Mn2 Os1 (space group Pnma) was studied in r²SCAN, where its formation enthalpy equals -0.06 eV per atom. Ag1 Na4 Pt4 Sn1 (space group C2) was studied in r²SCAN, where its formation enthalpy equals -0.26 eV per atom. Within an independent-particle absorption spectrum (r²SCAN+rVV10, shifted to HSE06's gap), LuCuS2 (space group Pnma) (gap: HSE06, wavelength: 589, thickness: 500) is found to have an Abbe value of 10.3. strontium selenite (space group Pnma) was studied in PBE, where its magnetization M equals 0.00 Bohr magnetons per atom. β-copper tetraiodomercurate was studied in DD-r²SCANH with spin-orbit coupling, where its lowest direct band-to-band transition energy minus band gap in DD-r2SCANH equals 0.00 eV. magnesium monosulfide (space group P63/mmc) was studied in GW (G₀W₀@r²SCAN), where its theoretical bandgap equals 4.91 eV. Li3 Mn1 O5 Rh1 (space group C2/m) was studied in r²SCAN, where its largest atom-resolved magnetic moment equals 2.53 μ_B, its magnetization equals 0.00 T and its magnetic energy difference ΔE = E_other − EFM (lowest-energy other order) equals 0.0 meV per magnetic atom. Ag2 Fe1 Ge1 Se4 (space group Pmn21) was studied in r²SCAN, where its largest atom-resolved magnetic moment equals 3.31 μ_B, its magnetization equals 0.00 T and its magnetic energy difference ΔE = E_other − EFM (lowest-energy other order) equals -8 meV per magnetic atom. Be3 Ge1 Li2 N4 (space group P-3m1) was studied in r²SCAN, where its magnetization M equals 0.00 Bohr magnetons per atom. Within HSEsol, Ag1 Cl3 K1 (space group I4/m) is found to have a formation enthalpy of -1.10 eV per atom. Pr1 Pt1 Si1 (space group I41md) was studied in PBE (remark: 4f moments left out), where its magnetization M equals 0.00 Bohr magnetons per atom. trihafnium tetranitride (space group Pnma) (start: r²SCAN) was studied in GW (G₀W₀@r²SCAN), where its theoretical bandgap equals 1.97 eV. In experiments on Hf3N4 (I-43d), the band gap is 1.8 eV (at an unstated temperature, by x-ray absorption and emission). Within r²SCAN, Cu1 Lu1 Mg1 Te3 (space group R3m) is found to have a formation enthalpy of -0.94 eV per atom. In1 Ir2 K3 O9 (space group P-3m1) was studied in r²SCAN, where its largest atom-resolved magnetic moment equals 0.89 μ_B, its magnetization equals 0.00 T and its magnetic energy difference ΔE = E_other − EFM (lowest-energy other order) equals -208 meV per magnetic atom. Within r²SCAN+U+rVV10, Sr2VO3Br (space group Pmmn) is found to have a magnetization M of 0.00 Bohr magnetons per atom. Fe7 N1 Pt1 (space group I-4m2) (double counting: fixed, kelvin: 600) was studied in PBEsol+DMFT at 600 K with a fixed double counting, where its magnetic-ion character at the poorer band edge in DMFT, set to 0 if gapless or if a wide band determines the gap equals 0.0 %. Within r²SCAN, As5 Ga1 Ge2 Zn2 (space group C2) is found to have a mass density of 5.29 g/cm3, a decomposition energy (negative if stable) of 10 meV per atom and a cohesive energy of 3.05 eV per atom. LiVSi2O6 (space group C2/c) (element: Li) was studied in r²SCAN+U, where its average lithium binding energy Eb equals 3.42 eV per atom, its mean deinsertion voltage from the starting composition to the Li-free host equals 3.42 V, its ΔV/V0 on Li insertion (V0 = volume of the Li-free host) equals 1.6 %, its energy above the convex hull of competing phases for the host emptied of all lithium equals 61 meV per atom and its voltage averaged over the extraction of all lithium equals 3.42 V. NH4Br3 (space group Cm) was studied in HSE06, where its theoretical bandgap equals 2.72 eV. Within r²SCAN, Co1 Mn1 Na2 O4 (space group Imma) is found to have an average volume per atom of 9.8 Å^3/atom. Within r²SCAN+U, Fe4 O5 (space group I4/m) is found to have a largest atom-resolved magnetic moment of 3.70 μ_B, a magnetization of 0.00 T and a magnetic energy difference ΔE = E_other − EFM (lowest-energy other order) of -89 meV per magnetic atom. LiZrNi2H6 (space group P4/mmm) was studied in PBEsol, where its mass density equals 5.07 g/cm3 and its DOS at EF equals 0.26 per eV per atom. Within HSE06+D3, yttrium oxide chloride (space group Pmmn) is found to have a theoretical min. direct gap of 6.44 eV, a mass density of 3.71 g/cm3 and a decomposition energy (negative if stable) of 95 meV per atom. La1 Li2 O4 Sc1 (space group I-4m2) was studied in r²SCAN, where its magnetization M equals 0.00 Bohr magnetons per atom. Heusler Fe2VGa was studied in r²SCAN, where its mass density equals 7.93 g/cm3, its decomposition energy (negative if stable) equals 16 meV per atom, its cohesive energy equals 4.37 eV per atom and its DOS at EF equals 0.348 per eV per atom. cobalt orthoarsenate (space group R-3m) was studied in r²SCAN+rVV10, where its theoretical bandgap equals 0.95 eV. Within PBE, sodium hexafluorobismuthate (space group R-3) is found to have an average volume per atom of 18.9 Å^3/atom. Experimentally, NaBiF6 (R-3) has a volume of 16.36 Å³/atom (diffraction). Within PBE, Er2Yb2Mg3 (space group I4/mmm) (remark: 4f moments left out) is found to have a magnetization M of 0.00 Bohr magnetons per atom. Li2ZnGeS4 (space group I-4) was studied in DD-RSH-CAM with spin-orbit coupling, where its theoretical bandgap equals 4.82 eV. Experiment gives Li2ZnGeS4 (β, monoclinic, Pc) a band gap of 3.49 eV. Within r²SCAN+rVV10, Ni3 O6 U1 (space group R-3) is found to have a formation enthalpy of -1.98 eV per atom. Within HSE06, rubidium niobate (space group P4mm) is found to have a theoretical min. direct gap of 3.74 eV. CoMn2TcO6 (space group P21/c) was studied in r²SCAN+U, where its magnetization M equals 0.80 Bohr magnetons per atom.